Calculated properties

Ga₂CS [R3m, no. 160] was studied in DFT-PBE, where its lattice constant a equals 3.540 Å, its c lattice constant equals 18.67 Å, its density ρ equals 4.512 g/cc, its mean nearest-neighbour (NN) spacing equals 2.106 Å and its shortest interatomic contact equals 1.990 Å.
Within DFT-PBEsol, Nb₆As₅P [C2, no. 5] is found to have a lattice constant a of 4.839 Å, a unit cell dimension b of 11.55 Å and a c lattice constant of 7.639 Å.
Within DFT-PBEsol, Pb₅Sn₂S₄Se₃ [C2, no. 5] is found to have a lattice constant a of 7.280 Å, a unit cell dimension b of 29.42 Å and a c lattice constant of 4.198 Å.
Sb on the S site (site 1 of 2) in Mg₆S₂Se₃Te [P3m1, no. 156] (1 in 6) was studied in DFT-PBEsol, where its lattice constant a equals 4.213 Å, its c lattice constant equals 20.69 Å, its average distance from the dopant site to its 4 nearest neighbors equals 2.788 Å and its atomic volume change ΔΩ/Ω0 equals 2.070 %.
Si substituting for Mg (site 1 of 4) in LiMg7 [P-6m2] (1 in 28) was studied in DFT-PBEsol, where its lattice constant a equals 3.147 Å, its c lattice constant equals 20.18 Å, its average distance from the dopant site to its 12 nearest neighbors equals 3.095 Å and its atomic volume change ΔΩ/Ω0 equals -1.940 %.
Within DFT-PBE, spinel ZnIn2O4 [Fd-3m] is found to have a lattice constant a of 9.054 Å.
Within DFT-PBE, Mo on the W site in NaNbWO₆ [R3, no. 146] (1 in 4) is found to have a lattice constant a of 5.500 Å, a c lattice constant of 13.65 Å, an average distance from the dopant site to its 6 nearest neighbors of 1.944 Å and an atomic volume change ΔΩ/Ω0 of 0.139 %.
titanium nitride [I4/mmm, no. 139] was studied in DFT-PBEsol, where its lattice constant a equals 2.975 Å, its c lattice constant equals 4.203 Å, its density ρ equals 5.523 g/cc, its mean nearest-neighbour (NN) spacing equals 2.102 Å and its mean separation ⟨d⟩ between nitrogen and its 6 closest neighbors equals 2.103 Å. In the lab, TiN (Fm-3m) shows a density of 5.43 g/cm³ (theoretical (fully dense) value).
Within DFT (r2SCAN), lutetium hexaboride [Pm3̄m, no. 221] is found to have a lattice constant a of 4.069 Å, a density ρ of 5.912 g/cc, a mean nearest-neighbour (NN) spacing of 1.810 Å and a mean separation ⟨d⟩ between lutetium and its 24 closest neighbors of 2.988 Å. In experiments on LuB6 (Pm-3m), a = 4.11 Å (cubic, CsCl type) and the density is 5.701 g/cm³ (X-ray density).
Within DFT-PBE, As on the Si site (site 3 of 5) in GeSi₅ [P2/m, no. 10] (1 in 20) is found to have a lattice constant a of 6.780 Å, a unit cell dimension b of 3.902 Å, a c lattice constant of 9.509 Å, an average distance from the dopant site to its 4 nearest neighbors of 2.468 Å and an atomic volume change ΔΩ/Ω0 of 0.303 %.
NbRu3Al2 [P-3m1] was studied in DFT-PBE, where its lattice constant a equals 4.344 Å, its c lattice constant equals 5.279 Å, its density ρ equals 8.665 g/cc, its mean nearest-neighbour (NN) spacing equals 2.621 Å and its shortest interatomic contact equals 2.611 Å.
B27 titanium monosilicide was studied in DFT-PBE, where its lattice constant a equals 6.534 Å, its unit cell dimension b equals 3.647 Å, its c lattice constant equals 5.006 Å, its density ρ equals 4.229 g/cc, its mean nearest-neighbour (NN) spacing equals 2.487 Å and its shortest interatomic contact equals 2.406 Å. When TiSi (Pnma) is measured, a = 6.55, b = 3.64, c = 4.99 Å (published cell of synthetic TiSi, on the paper's own axes) and the density is 4.24 g/cm³ (yeite, FeB type, single crystal, calculated from EBSD cell and empirical formula).
Al substituting for Ta in W2CTa [R-3m] (1 in 7) was studied in DFT (r2SCAN), where its lattice constant a equals 3.025 Å, its c lattice constant equals 21.07 Å, its average distance from the dopant site to its 12 nearest neighbors equals 2.942 Å and its atomic volume change ΔΩ/Ω0 equals -0.893 %.
As on the S site (next to 3 Cr) in MoCrS₄ [P6̄m2, no. 187] (25% As) was studied in rVV10, where its lattice constant a equals 3.162 Å, its c lattice constant equals 12.70 Å, its average distance from the dopant site to its 3 nearest neighbors equals 2.590 Å and its atomic volume change ΔΩ/Ω0 equals 3.848 %.
Within PBE+D3(BJ), BiSbI₆ [P312, no. 149] is found to have a lattice constant a of 7.442 Å, a c lattice constant of 6.909 Å, a density ρ of 5.473 g/cc, a mean nearest-neighbour (NN) spacing of 3.043 Å and an average layer-to-layer distance of 6.909 Å.
Cu6Ir3Pt [P-6m2] was studied in DFT-PBEsol, where its lattice constant a equals 2.648 Å and its c lattice constant equals 21.18 Å.